compound	space group	case	method	remark	result	lab value
orthorhombic V₂MoS₈	No. 35	-	HSE06+D3(BJ)	-	DOS within ~0.4 eV of EF 0.208 states/eV per atom	-
tetragonal Rh₄Zn₃As	No. 139	-	optB88-vdW	-	DOS within ~0.2 eV of EF 0.274 states/eV per atom	-
monoclinic Ca₅MgTe₅S	No. 8	biaxially strained by -0.75% in the (100) plane	DFT-r2SCAN	-	theoretical energy gap 1.96 eV	-
orthorhombic ordered Cd₀.₆Zn₀.₄Se	No. 44	-	SevenNet-0+D3(BJ) (machine-learned potential)	-	Hill-averaged shear modulus GH 14.23 GPa; Young's modulus E in the Hill approximation 39.30 GPa; Hill-averaged Poisson ratio 0.381; speed of sound (longitudinal, polycrystalline) 3.674 km/s; transverse sound velocity vt of the polycrystalline aggregate 1.612 km/s; Debye temperature ΘD from the average sound velocity 182.5 K	-
hexagonal titanium(II) sulfide	No. 187	under an applied pressure of 4 GPa	LAK	-	volume per atom 14.9 Å³/atom	TiS (R-3m) at ambient pressure: volume 14.86 Å³/atom (diffraction)
triclinic ordered GaAlTe₂.₅Se₀.₅	No. 1	-	DFT-HSE06	-	theoretical Eg^dir 1.859 eV; direction-averaged hole mass mh (harmonic mean) 0.395 mₑ	-
tetragonal WCo₃Ni₄	No. 139	-	MACE-MPA-0 (machine-learned potential)	-	volume per atom 11.5 Å³/atom	-
orthorhombic Nb₅Pd	No. 65	-	SevenNet-0 (machine-learned potential)	without LO-TO splitting	highest phonon wavenumber at q = 0 (without LO–TO splitting) 167 cm⁻¹	-
cubic NaHg	No. 221	under an applied pressure of 4 GPa	DFT (LDA)	-	DOS within ~0.4 eV of EF 0.369 states/eV per atom	-
epsilon-molybdenum(VI) oxide	-	[100], [010] shear strain component = +1.5%	DFT-HSE06	-	theoretical energy gap 3.19 eV	unstrained MoO3 (Pnma): band gap 2.9 eV (crystalline)
rhombohedral CrP₂Se₆	No. 146	-	DFT-HSE06	-	theoretical energy gap 0.00 eV	-
monoclinic Ba₃Sr₂CdO₆	No. 5	-	DFT-r2SCAN	-	ΔEf -2.57 eV per atom	-
rhombohedral TiPt₂S₆	No. 148	-	rev-vdW-DF2	-	volume per atom 19.1 Å³/atom	-
orthorhombic Zr₂FeAu	No. 26	-	PET-OMat-S (machine-learned potential)	-	Hill-averaged shear modulus GH 39.32 GPa; Young's modulus E in the Hill approximation 106.5 GPa; Hill-averaged Poisson ratio 0.354; speed of sound (longitudinal, polycrystalline) 4.239 km/s; transverse sound velocity vt of the polycrystalline aggregate 2.013 km/s; Debye temperature ΘD from the average sound velocity 254.4 K	-
orthorhombic Ag₂Cu₄Pt	No. 44	-	PET-OMAD-S (machine-learned potential)	without LO-TO splitting	highest phonon wavenumber at q = 0 (without LO–TO splitting) 217 cm⁻¹	-
Ru5Co2Ni5	C2/m	-	DFT-HSE06	-	DOS within ~0.4 eV of EF 0.504 states/eV per atom; spin polarisation of the electronic states near the Fermi level -8.68 %; largest local spin magnetic moment μ_spin 2.176 μ_B	-